DFT-LDA predicts that TiSiC<sub>2</sub> [P-4m2, no. 115] (-1% biaxial strain parallel to (110)) has an average volume per atom of 11.3 Å³ per atom.
DFT (PBE) predicts that Ge3Si [P-4m2] has an E<sub>form</sub> of 0.02 eV/atom.
DFT (PBEsol) gives rock-salt HfC [Fm-3m] a lattice parameter along the a axis of 4.605 Å, a theoretical density of 12.96 g/cm3, an average nearest-neighbor distance of 2.303 Å and an avg. distance from C to its 6 NNs of 2.303 Å. As measured, it has a = 4.64 Å (powder, X-ray diffraction) and a density of 12.67 g/cm³ (fcc).
PET-OMAD-S (machine-learned potential) predicts that AlB2-type niobium diboride (remark: without LO-TO splitting) has an ω<sub>max</sub>(Γ) of 764 cm⁻¹.
DFT-LDA predicts that AlAg [P4/nmm] has an average DOS within approximately ±0.2 eV of the Fermi level of 0.381 states/eV per atom and an average Fermi velocity of 8.858 10⁵ m/s.
Stillinger-Weber (force field) gives zinc-blende ZnS an average volume per atom of 19.7 Å³ per atom. As measured, it has a volume of 19.09 Å³/atom (diffraction).
LAK gives W<sub>2</sub>Si<sub>3</sub> [I4/mmm, no. 139] an average DOS within approximately ±0.2 eV of the Fermi level of 0.513 states/eV per atom.
r2SCAN meta-GGA gives ZrWN [P3m1, no. 156] a wavenumber of the lowest-lying optical phonon at the Brillouin zone centre (negative if imaginary) of 123.2 cm⁻¹, a phonon-limited basal-plane resistivity at 300 K of 27.25 μΩ cm, a c-axis electron-phonon resistivity at 300 K of 19.98 μΩ cm, a dimensionless electron–phonon coupling λ<sub>el</sub>-ph of 0.551 and a mean free path of electrons at 300 K of 5.590 nm.
RPBE predicts that α-titanium [P6<sub>3</sub>/mmc, no. 194] (at 9 gigapascals) has a basal-plane ρλ of 12.40 10⁻¹⁶ Ω m² and a ρλ along the c-axis of 9.679 10⁻¹⁶ Ω m².
DFT (PBEsol) gives CdSnSeTe [P3m1] (remark: without LO-TO splitting) an ω<sub>max</sub>(Γ) of 155 cm⁻¹.
GW (G0W0 from PBE) gives B1 strontium sulfide a theoretical minimum direct energy gap of 4.561 eV. As measured, it has a smallest direct gap of 4.83 eV (NaCl type, single crystal, 2 K, direct gap at X point).
DFT (PBE) predicts that W3Mo [Pm-3m] has a theoretical VBM–CBM gap of 0.00 eV.
DFT-LDA gives bcc tin an average DOS within approximately ±0.2 eV of the Fermi level of 0.561 states/eV per atom, an average Fermi velocity of 15.19 10⁵ m/s and a relative energy (diamond lattice taken as zero) of 49.40 meV atom⁻¹.
MS2 gives tetragonal rutile tin dioxide (rutile-type starting structure) (remark: doubtful: it includes the strain energy of another functional's geometry) an E<sub>form</sub> of -1.79 eV/atom. Measurements on it find a formation enthalpy of -138.8 kcal/mol (rutile).
optB86b-vdW gives Li2GeN2 [I4/mmm] an effective mass of electrons of 0.43 m_e.
vdW-DF-C09 gives Sr2ZnN2 [I4/mmm] (+0.75% biaxial strain in the (001) plane) an average volume per atom of 18.6 Å³ per atom. In the lab, unstrained Sr2ZnN2 (I4/mmm) shows a volume of 19.24 Å³/atom (diffraction).
DFT-LDA gives 3C-silver an average Fermi velocity of 14.63 10⁵ m/s.
MACE-MPA-0 (machine-learned potential) predicts that NiCuAl [P3m1, no. 156] has an E<sub>form</sub> of -0.16 eV/atom.
vdW-DF2 gives D022 TaNi<sub>3</sub> [I4/mmm, no. 139] a theoretical VBM–CBM gap of 0.00 eV.
DFT (PBE) gives LiAg [P-6m2] an average DOS within approximately ±0.2 eV of the Fermi level of 0.320 states/eV per atom, an average Fermi velocity of 9.932 10⁵ m/s, an isotropically averaged Drude plasma energy of 7.380 eV, a Drude ħω_p (ab-plane component) of 7.663 eV, a Drude plasma energy ħω_p along the c axis of 6.779 eV and a directionally averaged resistivity–mean free path product of 9.665 10⁻¹⁶ Ω m².
EAM (force field) predicts that MoWAl6 [P4/mmm] (remark: doubtful: it relaxed to a cell whose proportions differ from the given one's by over 8%) has a G<sub>VRH</sub> of 25.46 GPa, a modulus of elasticity (Hill average) of 69.12 GPa, a C<sub>11</sub> of 106.4 GPa, a C<sub>12</sub> of 73.74 GPa, a C<sub>13</sub> of 67.97 GPa and a C<sub>33</sub> of 96.35 GPa.
PW91 predicts that LiBO2 [I-42d] (+1.5% biaxial strain in the (001) plane) has an average volume per atom of 7.4 Å³ per atom. As measured, unstrained LiBO2 (P21/c) has a volume of 9.26 Å³/atom (diffraction).
DFT-LDA gives L12 YPd<sub>3</sub> an average volume per atom of 16.2 Å³ per atom. Experimentally, it has a volume of 16.89 Å³/atom (diffraction).
GW (G0W0 from PBE) gives Al2AsSb [P-4m2] (-2% biaxial strain in the (001) plane) a theoretical VBM–CBM gap of 1.35 eV.
PET-OMat-S (machine-learned potential) gives KLiTe [P4/nmm, no. 129] an average lattice thermal conductivity at 300 K of 1.868 W/(m K), an in-plane (⊥ c) lattice thermal conductivity at 300 K of 2.222 W/(m K), a κ<sub>L</sub> along the c axis at 300 K of 1.160 W/(m K) and a κ<sub>l</sub>,avg (300 K, no isotope scattering) of 1.922 W/(m K).
DFT (PBEsol) gives Co<sub>2</sub>ZrSi<sub>2</sub> [I4/mmm, no. 139] a theoretical density of 6.698 g/cm3, an average nearest-neighbor distance of 2.350 Å, a lattice parameter along the a axis of 3.705 Å, a unit cell dimension c of 9.584 Å and a mean Co-site bond distance (CN = 4) of 2.221 Å.
DFT (PBEsol) gives Mg<sub>5</sub>Al<sub>3</sub> [Amm2, no. 38] a compression modulus of 51 GPa.
DFT (PBE) gives NaNCO [R3m] a theoretical VBM–CBM gap of 4.46 eV.
DFT (PBEsol) predicts that diamond cubic silicon (at 6 gigapascals) has a static dielectric constant ε<sub>0</sub> of 13.2. When Si (Fd-3m) at ambient pressure is measured, the static permittivity is 11.8 (DC).
DFT (PBEsol) gives ZrO<sub>2</sub> (zirconia) [P4<sub>2</sub>/nmc, no. 137] (remark: without LO-TO splitting) an ω<sub>max</sub>(Γ) of 641 cm⁻¹. When it is measured, the highest zone-centre phonon is 648 cm⁻¹ (tetragonal, powder, Raman spectroscopy).
DFT (PBEsol) gives B20 PtAl [P213] a lattice parameter along the a axis of 4.868 Å, a theoretical density of 12.78 g/cm3, an average nearest-neighbor distance of 2.596 Å, a smallest first-neighbour distance of platinum of 2.596 Å and a first-shell Pt bond distance (max.) of 2.613 Å. Experimentally, it has a = 4.863 Å (FeSi type, powder XRD with LaB6 standard) and a density of 12.8 g/cm³ (X-ray).
DFT (PBEsol) gives NbCo<sub>2</sub>Al [P4/mmm, no. 123] a C<sub>13</sub> of 157.4 GPa, a C<sub>33</sub> of 317.7 GPa, a C<sub>44</sub> of 123.5 GPa, an isotropically averaged Drude plasma energy of 5.304 eV, a Drude ħω_p (ab-plane component) of 5.258 eV and a Drude plasma energy ħω_p along the c axis of 5.394 eV.